Relaxed structures from a DFT study of Ni on Si's site in Si2CN4 (Aea2)

They can include metastable forms and reference structures, such as a clean host or a free molecule. Learned potentials proposed many of the starting structures, and made any amorphous part.

A periodic cell (C24N96NiSi47, charge +2, atomic moments summing to 3.3 μB), relaxed in r2SCAN:
168
Lattice="0 -13.9259 0 0 0 -14.5487 10.9346 -6.963 -7.2743" pbc="T T T"
N 10.853 -8.263 -21.607
C 10.808 -7.059 -21.543
N 10.757 -19.781 -21.431
N 10.183 -16.962 -21.021
Si 7.669 -18.064 -19.385
Si 8.739 -9.773 -19.402
Si 10.387 -16.704 -19.328
N 8.367 -8.146 -19.172
C 8.205 -6.952 -19.175
N 10.798 -15.098 -19.069
N 8.044 -5.759 -19.123
N 7.524 -10.742 -18.656
N 10.258 -10.118 -18.657
N 8.874 -17.093 -18.621
Si 7.684 -11.106 -16.982
Si 4.961 -9.775 -16.994
Si 10.411 -9.77 -16.976
Si 5.999 -4.145 -16.971
Si 8.72 -16.74 -16.945
N 8.348 -15.119 -16.674
C 8.199 -13.924 -16.719
N 8.05 -12.728 -16.704
N 5.301 -8.155 -16.697
N 10.784 -8.149 -16.702
C 5.462 -6.96 -16.734
N 5.617 -5.766 -16.704
N 7.51 -17.722 -16.217
N 10.245 -17.096 -16.219
N 6.166 -10.747 -16.236
N 3.44 -10.161 -16.243
N 8.895 -10.132 -16.232
N 4.783 -3.175 -16.225
Si 4.942 -16.743 -14.551
Si 6.021 -11.117 -14.564
Si 3.312 -9.766 -14.58
Si 8.744 -9.777 -14.556
Si 2.216 -4.145 -14.551
Si 7.665 -18.076 -14.545
Si 10.402 -16.737 -14.545
Ni 0.463 -11.189 -14.547
N 5.305 -15.119 -14.275
N 10.774 -15.115 -14.27
C 5.474 -13.927 -14.312
N 5.637 -12.733 -14.285
N 2.913 -8.161 -14.307
N 8.364 -8.159 -14.268
C 2.75 -6.965 -14.324
C 8.199 -6.966 -14.299
N 2.595 -5.775 -14.287
N 8.033 -5.773 -14.265
N 6.152 -17.713 -13.798
N 8.883 -17.102 -13.807
N 7.526 -10.75 -13.809
N 2.086 -10.684 -13.779
N 4.8 -10.147 -13.809
N 10.257 -10.136 -13.808
N 0.693 -3.84 -13.798
N 3.423 -3.175 -13.801
Si 8.721 -16.745 -12.136
Si 2.196 -11.083 -12.1
Si 7.675 -11.109 -12.13
Si 4.942 -9.782 -12.125
Si 10.407 -9.777 -12.133
Si 0.545 -4.127 -12.107
Si 5.997 -4.145 -12.124
Si 3.278 -2.815 -12.125
N 2.563 -12.717 -11.96
N 2.904 -15.102 -11.891
C 2.734 -13.913 -11.948
C 8.201 -13.928 -11.887
N 8.046 -12.733 -11.861
N 5.299 -8.157 -11.876
N 10.781 -8.154 -11.857
C 5.46 -6.962 -11.895
N 5.617 -5.768 -11.857
N 8.357 -15.123 -11.846
C 0.01 -6.938 -11.837
N 0.161 -5.748 -11.822
N 7.516 -17.722 -11.381
N 10.247 -17.094 -11.395
N 0.679 -10.733 -11.367
N 6.158 -10.749 -11.384
N 3.428 -10.14 -11.365
N 8.89 -10.136 -11.385
N 2.057 -3.767 -11.371
N 4.787 -3.167 -11.374
Si 7.664 -18.092 -9.711
Si 4.947 -16.739 -9.697
Si 10.373 -16.73 -9.729
Si 0.528 -11.101 -9.685
Si 5.996 -11.104 -9.708
Si 3.267 -9.767 -9.69
Si 8.739 -9.79 -9.71
Si 2.213 -4.132 -9.696
C 0.007 -13.919 -9.459
C 5.474 -13.921 -9.461
C 8.23 -6.973 -9.454
C 2.744 -6.95 -9.461
N 5.318 -15.115 -9.43
N 10.77 -15.136 -9.383
N 0.168 -12.725 -9.432
N 5.632 -12.726 -9.43
N 8.425 -8.162 -9.405
N 2.901 -8.145 -9.429
N 2.587 -5.756 -9.436
N 8.043 -5.783 -9.437
N 8.891 -17.127 -8.954
N 2.048 -10.74 -8.954
N 7.507 -10.732 -8.959
N 10.241 -10.214 -8.958
N 4.784 -10.135 -8.957
N 0.693 -3.78 -8.957
N 3.431 -3.166 -8.951
N 6.163 -17.713 -8.949
Si 8.675 -16.711 -7.297
Si 2.204 -11.103 -7.279
Si 7.653 -11.083 -7.286
Si 10.401 -9.878 -7.288
Si 4.936 -9.773 -7.284
Si 5.996 -4.151 -7.275
Si 0.541 -4.142 -7.283
Si 3.275 -2.808 -7.277
N 8.269 -15.1 -7.09
C 8.153 -13.9 -7.082
N 2.909 -15.111 -7.001
C 2.745 -13.917 -7.034
N 2.583 -12.723 -7.006
N 8.03 -12.708 -7.015
N 5.313 -8.155 -7.009
C 0.004 -6.958 -7.032
C 5.474 -6.962 -7.035
N 0.168 -5.764 -7.006
N 5.636 -5.769 -6.999
N 7.517 -17.708 -6.519
N 0.687 -10.749 -6.532
N 6.15 -10.739 -6.531
N 8.891 -10.155 -6.528
N 3.421 -10.127 -6.541
N 2.055 -3.779 -6.534
N 4.789 -3.174 -6.526
Si 4.94 -16.739 -4.851
Si 0.537 -11.11 -4.86
Si 6.009 -11.105 -4.856
Si 3.278 -9.772 -4.868
Si 2.211 -4.144 -4.863
N 5.308 -15.115 -4.579
C 0.001 -13.922 -4.605
C 5.471 -13.921 -4.612
N 0.156 -12.726 -4.559
N 5.633 -12.727 -4.583
N 2.884 -8.159 -4.579
C 2.736 -6.962 -4.617
N 2.585 -5.768 -4.591
N 6.153 -17.709 -4.097
N 2.074 -10.772 -4.134
N 4.792 -10.131 -4.115
N 0.692 -3.788 -4.113
N 3.423 -3.175 -4.106
Si 2.245 -11.128 -2.465
Si 0.556 -4.158 -2.446
Si 3.276 -2.826 -2.431
N 2.901 -15.124 -2.156
C 2.708 -13.939 -2.175
C 0.042 -6.984 -2.176
N 0.243 -5.801 -2.172
N 2.507 -12.748 -2.119
N 0.722 -10.699 -1.758
N 2.053 -3.783 -1.676

A periodic cell (C24N96NiSi47, charge -4, atomic moments summing to 1.5 μB), relaxed in r2SCAN:
168
Lattice="0 -13.9259 0 0 0 -14.5487 10.9346 -6.963 -7.2743" pbc="T T T"
N 10.894 -8.233 -21.443
N 10.12 -16.657 -21.011
Si 7.659 -18.063 -19.386
Si 10.322 -16.613 -19.385
Si 8.76 -9.77 -19.438
N 8.369 -8.15 -19.175
C 8.18 -6.958 -19.175
N 7.952 -5.779 -19.083
C 10.872 -13.865 -18.941
N 10.571 -15.017 -18.756
N 7.547 -10.739 -18.671
N 10.256 -10.128 -18.658
N 8.84 -17.114 -18.587
Si 7.702 -11.116 -16.994
Si 4.967 -9.835 -17.002
Si 10.412 -9.747 -16.994
Si 5.96 -4.158 -16.952
Si 8.689 -16.755 -16.932
N 8.161 -12.733 -16.782
N 5.399 -8.197 -16.816
C 5.488 -6.997 -16.779
C 8.202 -13.939 -16.714
N 10.78 -8.115 -16.733
N 5.586 -5.794 -16.698
N 8.276 -15.139 -16.604
N 6.192 -10.791 -16.253
N 3.453 -10.17 -16.288
N 7.478 -17.741 -16.199
N 10.214 -17.104 -16.194
N 8.906 -10.122 -16.235
N 4.754 -3.185 -16.217
C 5.505 -13.921 -14.653
Si 6.004 -11.193 -14.554
Si 3.298 -9.77 -14.608
Si 8.741 -9.782 -14.553
N 3.154 -8.061 -14.551
Si 7.62 -18.064 -14.522
Si 10.375 -16.753 -14.527
Si 4.934 -16.64 -14.539
Si 2.218 -4.153 -14.52
Ni 0.335 -11.225 -14.439
C 2.882 -6.908 -14.378
N 10.752 -15.114 -14.272
C 10.922 -13.923 -14.327
N 8.396 -8.145 -14.289
C 8.208 -6.954 -14.298
N 5.346 -15.092 -14.151
N 8.031 -5.763 -14.247
N 2.65 -5.738 -14.154
N 5.694 -12.761 -14.136
N 4.848 -10.102 -13.854
N 6.103 -17.73 -13.799
N 8.853 -17.098 -13.793
N 7.546 -10.754 -13.819
N 2.091 -10.552 -13.816
N 10.262 -10.134 -13.802
N 0.678 -3.858 -13.81
N 3.396 -3.109 -13.807
Si 2.109 -11.009 -12.24
Si 4.918 -9.801 -12.172
Si 8.718 -16.74 -12.108
Si 7.672 -11.108 -12.147
Si 10.417 -9.797 -12.113
Si 0.554 -4.129 -12.128
Si 5.963 -4.134 -12.125
Si 3.262 -2.713 -12.141
N 8.352 -15.107 -11.852
C 2.655 -13.85 -11.911
C 8.208 -13.913 -11.872
N 2.379 -12.682 -11.935
N 5.27 -8.157 -11.857
C 5.433 -6.963 -11.887
N 2.914 -15.032 -11.792
N 8.091 -12.712 -11.816
N 10.835 -8.186 -11.836
N 5.595 -5.766 -11.847
N 0.245 -5.738 -11.766
N 7.483 -17.704 -11.377
N 10.23 -17.103 -11.398
N 6.169 -10.72 -11.394
N 0.665 -10.578 -11.361
N 3.429 -10.179 -11.382
N 8.89 -10.125 -11.388
N 2.053 -3.706 -11.378
N 4.756 -3.165 -11.367
Si 7.661 -18.072 -9.699
Si 10.459 -16.904 -9.658
Si 4.929 -16.734 -9.703
Si 6.006 -11.091 -9.732
Si 0.52 -11.032 -9.735
Si 3.271 -9.786 -9.737
Si 8.761 -9.793 -9.7
Si 2.206 -4.115 -9.725
C 0.005 -13.88 -9.516
C 5.451 -13.91 -9.486
N 0.163 -12.686 -9.503
N 5.619 -12.716 -9.45
N 2.92 -8.14 -9.461
C 8.188 -6.982 -9.472
C 2.746 -6.947 -9.504
N 2.577 -5.751 -9.479
N 7.924 -5.811 -9.529
N 10.816 -15.229 -9.41
N 5.275 -15.1 -9.448
N 8.413 -8.168 -9.388
N 8.883 -17.149 -8.957
N 7.519 -10.752 -8.974
N 2.035 -10.71 -8.953
N 10.256 -10.205 -8.956
N 4.791 -10.126 -8.973
N 0.696 -3.753 -8.957
N 6.141 -17.694 -8.94
N 3.419 -3.171 -8.938
Si 8.697 -16.68 -7.288
N 7.909 -15.13 -7.333
Si 2.188 -11.08 -7.286
Si 7.694 -11.124 -7.299
Si 4.956 -9.782 -7.303
Si 10.443 -9.766 -7.273
Si 0.534 -4.133 -7.288
Si 5.997 -4.124 -7.263
Si 3.258 -2.814 -7.267
C 7.994 -13.938 -7.191
N 10.252 -19.802 -7.074
C 2.718 -13.915 -7.056
N 2.569 -12.72 -7.05
C 5.463 -6.955 -7.055
N 0.164 -5.765 -7.051
N 2.867 -15.113 -7.008
N 8.058 -12.739 -7.005
N 5.335 -8.155 -7.027
C 10.519 -7.034 -7.022
N 5.58 -5.756 -7.025
N 6.17 -10.753 -6.557
N 3.438 -10.129 -6.569
N 7.493 -17.707 -6.508
N 0.68 -10.735 -6.524
N 8.897 -10.161 -6.55
N 2.044 -3.791 -6.523
N 4.764 -3.168 -6.511
Si 6.046 -11.117 -4.881
Si 3.303 -9.818 -4.882
Si 4.914 -16.755 -4.825
Si 0.542 -11.1 -4.825
Si 2.193 -4.169 -4.846
N 0.167 -12.754 -4.678
N 5.242 -15.119 -4.555
C 5.478 -13.937 -4.617
N 5.715 -12.758 -4.634
N 2.948 -8.179 -4.614
C 2.768 -6.989 -4.642
N 2.594 -5.795 -4.622
C 0.032 -0.021 -4.638
N 2.111 -10.8 -4.189
N 6.125 -17.723 -4.084
N 4.821 -10.171 -4.144
N 0.674 -3.848 -4.1
N 3.398 -3.201 -4.092
Si 2.219 -11.173 -2.469
N 2.822 -12.776 -2.36
Si 0.524 -4.239 -2.411
Si 3.231 -2.847 -2.401
C 2.805 -13.972 -2.254
C 0.019 -7.074 -2.177
N 0.156 -5.865 -2.178
N 2.784 -15.179 -2.132
N 0.69 -10.996 -1.909
N 2.048 -3.874 -1.673

A periodic cell (C24N96NiSi47, charge -3, atomic moments summing to 1 μB), relaxed in r2SCAN:
168
Lattice="0 -13.9259 0 0 0 -14.5487 10.9346 -6.963 -7.2743" pbc="T T T"
N 10.925 -8.239 -21.447
N 10.135 -16.656 -21.005
Si 7.669 -18.061 -19.389
Si 10.33 -16.617 -19.378
Si 8.765 -9.762 -19.437
N 8.374 -8.147 -19.157
C 8.187 -6.954 -19.169
N 7.959 -5.775 -19.085
C 10.879 -13.876 -18.931
N 10.583 -15.028 -18.735
N 7.553 -10.741 -18.67
N 10.261 -10.13 -18.655
N 8.847 -17.115 -18.582
Si 7.71 -11.104 -16.996
Si 4.95 -9.818 -17.003
Si 10.421 -9.745 -16.992
Si 5.981 -4.164 -16.962
Si 8.698 -16.751 -16.933
N 5.37 -8.188 -16.786
C 5.484 -6.989 -16.767
C 8.196 -13.935 -16.709
N 8.124 -12.729 -16.747
N 10.785 -8.116 -16.728
N 5.604 -5.789 -16.693
N 8.261 -15.136 -16.604
N 3.448 -10.176 -16.276
N 7.486 -17.735 -16.192
N 10.22 -17.096 -16.189
N 6.193 -10.765 -16.248
N 8.912 -10.12 -16.229
N 4.763 -3.195 -16.216
Si 6.024 -11.091 -14.564
Si 3.27 -9.787 -14.598
Si 8.757 -9.777 -14.55
Si 7.644 -18.067 -14.52
Si 10.389 -16.752 -14.522
Si 4.919 -16.733 -14.548
N 3.097 -8.087 -14.505
Si 2.215 -4.167 -14.523
Ni 0.323 -11.24 -14.44
C 2.871 -6.921 -14.36
N 5.339 -15.113 -14.305
N 10.751 -15.112 -14.265
C 5.494 -13.917 -14.33
C 10.923 -13.922 -14.316
N 5.667 -12.726 -14.297
N 8.377 -8.153 -14.271
C 8.197 -6.96 -14.285
N 8.018 -5.769 -14.238
N 2.691 -5.737 -14.162
N 6.127 -17.71 -13.785
N 8.866 -17.098 -13.786
N 7.55 -10.758 -13.812
N 2.101 -10.621 -13.81
N 4.837 -10.102 -13.839
N 10.267 -10.133 -13.793
N 0.685 -3.865 -13.805
N 3.401 -3.12 -13.8
Si 2.114 -11.019 -12.219
Si 4.917 -9.791 -12.153
Si 8.737 -16.75 -12.099
Si 7.685 -11.096 -12.129
Si 10.433 -9.798 -12.105
Si 0.55 -4.14 -12.123
Si 5.978 -4.135 -12.109
Si 3.259 -2.735 -12.126
N 8.344 -15.115 -11.859
C 2.67 -13.857 -11.897
C 8.201 -13.921 -11.882
N 2.41 -12.685 -11.88
N 8.054 -12.722 -11.853
C 5.441 -6.96 -11.886
N 5.588 -5.762 -11.862
N 2.944 -15.04 -11.833
N 5.294 -8.156 -11.849
N 10.847 -8.19 -11.826
N 0.244 -5.748 -11.769
N 7.496 -17.706 -11.369
N 10.246 -17.107 -11.392
N 6.165 -10.737 -11.398
N 0.668 -10.591 -11.356
N 3.429 -10.164 -11.376
N 8.902 -10.128 -11.38
N 2.053 -3.716 -11.372
N 4.77 -3.153 -11.369
Si 7.673 -18.074 -9.688
Si 4.936 -16.729 -9.694
Si 6.013 -11.087 -9.722
Si 0.524 -11.036 -9.725
Si 3.272 -9.78 -9.726
Si 8.775 -9.79 -9.69
Si 2.209 -4.117 -9.713
Si 10.473 -16.918 -9.65
C 0.004 -13.879 -9.505
C 5.456 -13.904 -9.474
N 0.158 -12.685 -9.486
C 8.202 -6.981 -9.464
C 2.746 -6.945 -9.489
N 2.572 -5.75 -9.465
N 7.916 -5.815 -9.518
N 10.854 -15.247 -9.401
N 5.267 -15.092 -9.45
N 5.637 -12.712 -9.438
N 8.448 -8.163 -9.387
N 2.926 -8.136 -9.449
N 8.893 -17.147 -8.953
N 7.524 -10.741 -8.972
N 4.797 -10.123 -8.973
N 6.15 -17.689 -8.941
N 2.04 -10.711 -8.949
N 10.264 -10.217 -8.949
N 0.7 -3.752 -8.949
N 3.425 -3.169 -8.937
Si 8.711 -16.676 -7.282
N 7.932 -15.122 -7.338
Si 2.199 -11.082 -7.282
Si 7.698 -11.116 -7.295
Si 4.962 -9.771 -7.301
Si 10.452 -9.767 -7.269
Si 0.538 -4.136 -7.282
Si 6.005 -4.118 -7.26
Si 3.263 -2.811 -7.263
C 8.007 -13.931 -7.192
N 10.238 -19.818 -7.063
C 2.724 -13.914 -7.052
C 5.469 -6.945 -7.056
N 2.869 -15.112 -7.007
N 2.579 -12.719 -7.043
N 8.061 -12.732 -7.004
N 5.336 -8.144 -7.028
C 10.526 -7.045 -7.017
N 0.16 -5.763 -7.035
N 5.59 -5.747 -7.025
N 6.175 -10.745 -6.554
N 3.446 -10.124 -6.566
N 7.5 -17.695 -6.506
N 0.691 -10.737 -6.519
N 8.905 -10.156 -6.548
N 2.049 -3.79 -6.521
N 4.772 -3.16 -6.508
Si 6.047 -11.112 -4.88
Si 3.303 -9.816 -4.88
Si 4.92 -16.75 -4.824
Si 0.554 -11.105 -4.822
Si 2.203 -4.173 -4.845
N 0.17 -12.758 -4.677
C 5.482 -13.932 -4.614
N 5.709 -12.75 -4.628
N 2.942 -8.181 -4.605
C 2.774 -6.99 -4.636
N 2.614 -5.794 -4.615
C 0.04 -0.024 -4.634
N 5.255 -15.115 -4.541
N 2.122 -10.809 -4.183
N 6.135 -17.716 -4.085
N 4.824 -10.161 -4.139
N 0.683 -3.858 -4.096
N 3.402 -3.195 -4.089
Si 2.223 -11.187 -2.469
N 2.86 -12.783 -2.36
Si 0.527 -4.252 -2.408
Si 3.23 -2.854 -2.403
C 2.824 -13.978 -2.249
C 0.043 -7.091 -2.171
N 0.167 -5.88 -2.175
N 2.815 -15.183 -2.099
N 0.694 -11.027 -1.908
N 2.052 -3.879 -1.671

A periodic cell (C24N96NiSi47, charge -1, atomic moments summing to 2.6 μB), relaxed in r2SCAN:
168
Lattice="0 -13.9259 0 0 0 -14.5487 10.9346 -6.963 -7.2743" pbc="T T T"
C 10.789 -7.06 -21.461
N 10.634 -19.8 -21.308
N 10.19 -16.869 -21.044
Si 7.666 -18.062 -19.392
Si 10.384 -16.698 -19.382
Si 8.753 -9.768 -19.406
C 8.187 -6.953 -19.152
N 8.383 -8.143 -19.147
N 7.975 -5.77 -19.088
C 10.913 -13.913 -19.019
N 10.728 -15.098 -18.926
N 7.533 -10.738 -18.654
N 10.265 -10.125 -18.653
N 8.875 -17.109 -18.621
Si 8.721 -16.748 -16.957
Si 7.688 -11.103 -16.979
Si 4.94 -9.793 -16.972
Si 10.415 -9.767 -16.977
Si 5.993 -4.149 -16.97
N 8.331 -15.124 -16.674
C 8.198 -13.928 -16.724
N 8.062 -12.729 -16.711
N 5.319 -8.165 -16.711
N 10.781 -8.143 -16.697
C 5.467 -6.97 -16.738
N 5.618 -5.774 -16.704
N 7.504 -17.719 -16.212
N 10.24 -17.098 -16.213
N 6.174 -10.75 -16.229
N 3.432 -10.162 -16.235
N 8.901 -10.132 -16.224
N 4.773 -3.19 -16.217
Si 6.014 -11.108 -14.551
Si 7.66 -18.071 -14.54
Si 4.923 -16.749 -14.544
Si 10.399 -16.747 -14.541
Ni 0.418 -11.222 -14.509
Si 3.26 -9.841 -14.547
Si 8.744 -9.781 -14.546
Si 2.215 -4.198 -14.541
N 5.301 -15.124 -14.28
N 10.767 -15.117 -14.278
C 5.471 -13.93 -14.312
C 10.93 -13.923 -14.314
N 5.646 -12.738 -14.285
N 2.897 -8.201 -14.295
N 8.361 -8.159 -14.276
C 2.763 -7.006 -14.313
C 8.199 -6.964 -14.303
N 2.643 -5.804 -14.27
N 8.036 -5.77 -14.269
N 0.011 -1.304 -14.265
N 6.145 -17.714 -13.793
N 8.878 -17.099 -13.8
N 2.133 -10.834 -13.782
N 7.534 -10.758 -13.801
N 4.814 -10.128 -13.809
N 10.259 -10.136 -13.797
N 0.686 -3.89 -13.8
N 3.412 -3.191 -13.795
Si 8.728 -16.745 -12.122
Si 2.194 -11.113 -12.126
Si 7.679 -11.104 -12.12
Si 4.933 -9.788 -12.129
Si 10.415 -9.783 -12.118
Si 0.539 -4.161 -12.11
Si 5.992 -4.146 -12.117
Si 3.259 -2.81 -12.124
N 2.889 -15.118 -11.854
N 8.346 -15.119 -11.86
C 8.199 -13.924 -11.883
N 5.31 -8.16 -11.851
N 10.8 -8.163 -11.851
C 5.462 -6.965 -11.882
N 5.615 -5.77 -11.85
C 2.71 -13.923 -11.83
N 8.05 -12.728 -11.848
N 2.533 -12.736 -11.733
N 0.156 -5.757 -11.748
N 7.508 -17.713 -11.375
N 10.241 -17.096 -11.391
N 0.681 -10.717 -11.375
N 6.164 -10.743 -11.377
N 3.429 -10.147 -11.366
N 8.896 -10.135 -11.373
N 2.054 -3.788 -11.369
N 4.776 -3.173 -11.374
Si 7.665 -18.074 -9.696
Si 10.415 -16.801 -9.69
Si 4.935 -16.738 -9.7
Si 0.528 -11.086 -9.708
Si 6.005 -11.099 -9.701
Si 3.272 -9.782 -9.703
Si 8.754 -9.789 -9.69
Si 2.21 -4.14 -9.696
C 0.001 -13.909 -9.462
C 5.469 -13.918 -9.463
C 2.747 -6.958 -9.454
C 8.209 -6.973 -9.459
N 7.998 -5.788 -9.461
N 10.768 -15.162 -9.421
N 5.296 -15.109 -9.444
N 0.152 -12.715 -9.432
N 5.64 -12.725 -9.422
N 2.909 -8.151 -9.427
N 8.414 -8.161 -9.401
N 2.587 -5.763 -9.415
N 8.884 -17.125 -8.95
N 7.517 -10.741 -8.95
N 0.694 -3.776 -8.95
N 6.149 -17.704 -8.945
N 2.043 -10.732 -8.948
N 10.258 -10.193 -8.95
N 4.788 -10.134 -8.949
N 3.424 -3.171 -8.943
Si 8.703 -16.704 -7.28
Si 2.201 -11.095 -7.276
Si 7.684 -11.097 -7.274
Si 4.946 -9.775 -7.276
Si 10.438 -9.836 -7.273
Si 0.536 -4.141 -7.277
Si 5.997 -4.133 -7.266
Si 3.263 -2.811 -7.269
N 8.1 -15.115 -7.164
C 8.097 -13.914 -7.1
N 2.88 -15.113 -7.005
C 2.728 -13.917 -7.042
N 2.576 -12.723 -7.02
N 8.074 -12.71 -6.985
N 5.314 -8.148 -7.01
C 5.459 -6.952 -7.04
N 0.158 -5.766 -7.015
N 5.599 -5.756 -7.011
N 7.508 -17.715 -6.518
N 0.688 -10.744 -6.522
N 6.168 -10.735 -6.527
N 3.43 -10.132 -6.537
N 8.903 -10.133 -6.53
N 2.049 -3.787 -6.524
N 4.775 -3.165 -6.518
Si 6.017 -11.098 -4.854
Si 3.279 -9.792 -4.856
Si 4.929 -16.737 -4.838
Si 0.538 -11.101 -4.84
Si 2.207 -4.152 -4.849
N 5.289 -15.109 -4.566
C 0.014 -13.929 -4.618
C 5.468 -13.917 -4.61
N 0.162 -12.735 -4.605
N 5.647 -12.726 -4.597
N 2.904 -8.165 -4.59
C 2.746 -6.971 -4.623
N 2.59 -5.776 -4.598
N 6.146 -17.702 -4.093
N 2.075 -10.772 -4.13
N 4.799 -10.135 -4.107
N 0.689 -3.806 -4.104
N 3.416 -3.182 -4.093
Si 2.207 -11.134 -2.437
Si 0.539 -4.192 -2.429
Si 3.251 -2.838 -2.411
C 2.755 -13.953 -2.2
N 2.663 -12.755 -2.222
C 0.001 -7.009 -2.191
N 0.163 -5.812 -2.182
N 2.855 -15.155 -2.123
N 0.685 -10.832 -1.786
N 2.053 -3.84 -1.673

A periodic cell (C24N96NiSi47, charge +1, atomic moments summing to 4.1 μB), relaxed in r2SCAN with forces of up to 0.11 eV/Å left:
168
Lattice="0 -13.9259 0 0 0 -14.5487 10.9346 -6.963 -7.2743" pbc="T T T"
N 10.889 -8.263 -21.576
C 10.818 -7.057 -21.537
N 10.754 -19.78 -21.442
N 10.183 -16.942 -21.024
Si 7.666 -18.066 -19.385
Si 8.744 -9.772 -19.4
Si 10.385 -16.702 -19.331
N 8.373 -8.147 -19.155
C 8.203 -6.954 -19.168
N 8.032 -5.763 -19.123
N 10.78 -15.097 -19.042
N 7.527 -10.74 -18.655
N 10.263 -10.12 -18.656
N 8.873 -17.098 -18.622
Si 7.686 -11.107 -16.981
Si 4.956 -9.779 -16.99
Si 10.413 -9.769 -16.975
Si 5.997 -4.15 -16.971
Si 8.72 -16.743 -16.945
N 8.343 -15.122 -16.682
C 8.198 -13.926 -16.724
N 8.053 -12.73 -16.707
N 5.295 -8.159 -16.696
N 10.79 -8.148 -16.707
C 5.456 -6.964 -16.733
N 5.61 -5.77 -16.705
N 7.508 -17.722 -16.218
N 10.248 -17.092 -16.218
N 6.167 -10.748 -16.236
N 3.434 -10.17 -16.241
N 8.899 -10.135 -16.231
N 4.782 -3.177 -16.226
Si 4.938 -16.742 -14.552
Si 6.024 -11.116 -14.56
Si 3.311 -9.78 -14.572
Si 8.743 -9.776 -14.554
Si 2.214 -4.157 -14.552
Si 7.664 -18.079 -14.544
Si 10.4 -16.735 -14.543
Ni 0.45 -11.175 -14.547
N 5.308 -15.12 -14.281
N 10.779 -15.114 -14.271
C 5.472 -13.927 -14.315
N 5.629 -12.732 -14.288
N 2.898 -8.174 -14.311
N 8.356 -8.16 -14.273
C 2.748 -6.976 -14.326
C 8.201 -6.965 -14.3
N 2.606 -5.784 -14.286
N 8.044 -5.77 -14.265
N 6.15 -17.71 -13.798
N 8.879 -17.097 -13.807
N 7.533 -10.758 -13.807
N 2.087 -10.694 -13.769
N 4.809 -10.137 -13.809
N 10.26 -10.128 -13.807
N 0.691 -3.859 -13.802
N 3.419 -3.181 -13.801
Si 8.719 -16.74 -12.136
Si 2.2 -11.082 -12.097
Si 7.678 -11.107 -12.128
Si 4.946 -9.777 -12.127
Si 10.411 -9.773 -12.132
Si 0.545 -4.132 -12.111
Si 5.997 -4.143 -12.124
Si 3.275 -2.814 -12.127
N 2.892 -15.104 -11.894
C 2.725 -13.913 -11.933
C 8.2 -13.924 -11.878
N 2.558 -12.717 -11.922
N 5.304 -8.153 -11.862
C 5.463 -6.958 -11.884
N 8.351 -15.119 -11.842
N 8.05 -12.729 -11.846
N 10.787 -8.151 -11.848
C 0.005 -6.939 -11.819
N 5.616 -5.764 -11.845
N 0.167 -5.75 -11.807
N 7.514 -17.718 -11.379
N 10.246 -17.086 -11.4
N 0.681 -10.727 -11.367
N 6.16 -10.741 -11.381
N 3.434 -10.138 -11.361
N 8.896 -10.137 -11.383
N 2.057 -3.769 -11.373
N 4.785 -3.166 -11.377
Si 7.665 -18.087 -9.708
Si 4.946 -16.735 -9.7
Si 10.374 -16.728 -9.732
Si 0.53 -11.097 -9.686
Si 6.002 -11.101 -9.706
Si 3.27 -9.767 -9.687
Si 8.744 -9.786 -9.708
Si 2.214 -4.132 -9.697
C 0.01 -13.916 -9.463
C 5.478 -13.918 -9.46
C 8.229 -6.968 -9.454
C 2.746 -6.949 -9.459
N 5.322 -15.112 -9.432
N 10.778 -15.135 -9.383
N 0.167 -12.722 -9.436
N 5.635 -12.723 -9.428
N 8.414 -8.159 -9.409
N 2.898 -8.144 -9.428
N 2.593 -5.755 -9.433
N 8.047 -5.778 -9.437
N 8.889 -17.118 -8.955
N 2.05 -10.741 -8.951
N 7.512 -10.731 -8.957
N 10.249 -10.194 -8.957
N 4.788 -10.132 -8.955
N 0.695 -3.779 -8.956
N 3.432 -3.165 -8.951
N 6.16 -17.709 -8.95
Si 8.675 -16.707 -7.295
Si 2.208 -11.102 -7.275
Si 7.662 -11.075 -7.283
Si 10.414 -9.862 -7.283
Si 4.942 -9.771 -7.282
Si 0.539 -4.141 -7.28
Si 5.997 -4.148 -7.276
Si 3.272 -2.807 -7.275
N 8.246 -15.097 -7.099
C 8.151 -13.895 -7.086
N 2.897 -15.113 -7.001
C 2.739 -13.918 -7.034
N 2.583 -12.724 -7.005
N 8.043 -12.701 -7.017
N 5.318 -8.152 -7.005
C 0.003 -6.957 -7.032
C 5.471 -6.958 -7.035
N 0.161 -5.762 -7.005
N 5.626 -5.763 -7.002
N 7.518 -17.708 -6.519
N 0.688 -10.747 -6.532
N 6.156 -10.739 -6.529
N 3.426 -10.123 -6.542
N 8.897 -10.143 -6.527
N 2.058 -3.787 -6.535
N 4.788 -3.173 -6.527
Si 0.536 -11.107 -4.86
Si 6.013 -11.107 -4.854
Si 3.281 -9.771 -4.869
Si 2.21 -4.144 -4.861
Si 4.939 -16.739 -4.849
N 5.309 -15.116 -4.577
C 0.001 -13.918 -4.598
C 5.468 -13.922 -4.612
N 0.149 -12.721 -4.556
N 5.628 -12.727 -4.585
N 2.886 -8.158 -4.578
C 2.735 -6.962 -4.616
N 2.58 -5.767 -4.587
N 6.151 -17.71 -4.096
N 2.077 -10.77 -4.141
N 4.794 -10.135 -4.114
N 0.691 -3.791 -4.112
N 3.422 -3.172 -4.106
Si 2.236 -11.13 -2.471
Si 0.55 -4.155 -2.443
Si 3.273 -2.829 -2.429
C 2.699 -13.945 -2.178
C 0.033 -6.98 -2.176
N 0.212 -5.793 -2.171
N 2.883 -15.132 -2.147
N 2.506 -12.753 -2.139
N 0.713 -10.708 -1.767
N 2.054 -3.796 -1.678
